DFT results

IrO2 [P42/mnm, #136], [110] axis strained uniaxially by -1%
functional: mBEEF
volume: 10.5 Å³ per atom
measured: unstrained IrO2 (P42/mnm): volume 10.68 Å³/atom (diffraction)

Ti4Al [I4/m], on the lattice of Zr4Al
functional: PBEsol
total magnetic moment per atom: 0.13 μB/atom

Sr2CN2BrI [Cm, #8], same cell size and shape as Ba2CN2BrI
functional: PBEsol
total (electronic + ionic) dielectric constant: 10.7

MoC [Cmcm], at 12 GPa
functional: LDA
volume: 10.0 Å³ per atom

zircon DyVO4
functional: r²SCAN
maximum spin magnetic moment on a single atom: 4.858 μB
measured: ordered moment 9 μB (for Dy, 1.85 K)

ordered Al0.75Ga0.25P [Amm2, #38]
functional: r2SCAN+D3(BJ)
volume: 21.2 Å³ per atom

PtGe [R-3m, #166]
functional: optB88-vdW
remark: doubtful: it includes the strain energy of another functional's geometry
ΔE_f: -0.29 eV atom⁻¹
measured: PtGe (Pnma): formation enthalpy -91 kJ/mol (by direct synthesis calorimetry)

RbScZnBrCl5 [P1, #1]
functional: HSE06+BSE
binding energy of the first direct exciton: 1.444 eV
energy of the first bright exciton: 3.510 eV
refractive index at 589 nm including excitonic effects: 1.906

ordered MgAs0.5P3.5 [P1, #1], +2% (001) biaxial strain
functional: LDA
volume: 20.0 Å³ per atom

Ca4Mg2BiAsSb2 [Pm, #6]
functional: PET-MAD-S 1.6 (machine-learned potential)
ΔE_f: -1.04 eV atom⁻¹

BaCuZnSn [R3m]
functional: SevenNet-0 (machine-learned potential)
compression modulus: 43 GPa

MgLa2TiO6 [C2/m, #12]
functional: PBEsol
volume: 12.0 Å³ per atom
measured: MgLa2TiO6 (P21/c): volume 12.10 Å³/atom (diffraction)

La2MgScNi4Ga4 [C2/m, #12]
functional: r²SCAN
volume: 18.2 Å³ per atom

PdCu4Sb [F-43m, #216]
functional: r2SCAN+rVV10
ΔE_f: -0.02 eV atom⁻¹

Mg4Cu3AgSb4 [P-43m]
functional: PET-OMAD-S (machine-learned potential)
volume: 20.3 Å³ per atom

SrY2P [R-3m]
functional: MACE-MPA-0 (machine-learned potential)
remark: without LO-TO splitting
ω_max(Γ): 304 cm-1

Nb3Al2 [P4/mbm, #127]
functional: r²SCAN
volume: 17.1 Å³ per atom

Rb2Au2SeS [Amm2]
functional: r²SCAN
volumetric mass density: 5.917 g/cm³
mean distance to the closest neighbouring atom: 2.707 Å
Se–neighbour distance averaged over the 2 closest atoms: 2.437 Å

B2NP [I-42d, #122], under 1.5 GPa pressure
functional: PBEsol
min. optical phonon freq. at Γ (imag. as negative): 391.7 cm-1
mean phonon thermal conductivity κ_ph at a temperature of 300 K: 227.7 W/(m·K)
κ_ph(300 K) perpendicular to the c axis: 235.9 W/(m·K)
κ_L,c(300 K): 211.2 W/(m·K)
direction-averaged lattice contribution to the thermal conductivity at 300 K with every element isotopically pure: 245.1 W/(m·K)

BAl6P6As [R3m]
functional: PBEsol
ΔE_f: -0.40 eV atom⁻¹

BaCaAuGa [R3m, #160]
functional: M06-SX
remark: doubtful
mean carrier speed at the Fermi energy: 4.940 10⁵ m/s

AgRhGeS4 [Imma]
functional: TASK
harmonic mean of the directional hole effective masses: 0.615 m_0

CsRbThBaS4 [P2/m, #10]
functional: r2SCAN+SOC
ΔE_f: -2.09 eV atom⁻¹

PtCoO2 [R-3m, #166], +1.2% (0001) biaxial strain
functional: r²SCAN
theoretical band gap E_g: 0.00 eV
measured: unstrained PtCoO2 (delafossite 3R, R-3m): band gap 0 eV (metallic, no gap)

half-Heusler LuNiSb [F-43m, #216]
functional: PBEsol
remark: without LO-TO splitting
ω_max(Γ): 196 cm-1

LaInF6 [Fm-3m]
functional: rSCAN
remark: doubtful: it includes the strain energy of another functional's geometry
ΔE_f: -3.57 eV atom⁻¹

GaAl4PAs4 [Imm2, #44], under 1.5 GPa pressure
functional: PBEsol
volume: 21.9 Å³ per atom

ordered MoS0.5Te1.5 [P-3m1, #164], biaxially strained by -3% in the (0001) plane, cell otherwise fixed
functional: r2SCAN+rVV10
strain energy: 26.20 meV/atom
average in-plane stress (σ_xx + σ_yy)/2 (tensile > 0): -6.327 GPa

TaNbC [Cm, #8]
functional: PET-OMAD-S (machine-learned potential)
aggregate shear-wave velocity V_S: 3.245 km s⁻¹
elastic-constant Debye temperature T_D: 450.3 K

SrCa2PbTe3Se [Pm, #6]
functional: PBEsol
compression modulus: 41 GPa

SnPtS2Te2 [P2/m], -3.6% uniaxial strain along [100], other dimensions held
functional: r2SCAN+D3(BJ)
remark: without LO-TO splitting
ω_max(Γ): 314 cm-1

B20 CoSi, [110] axis strained uniaxially by +1.2%
functional: PBEsol
theoretical band gap E_g: 0.00 eV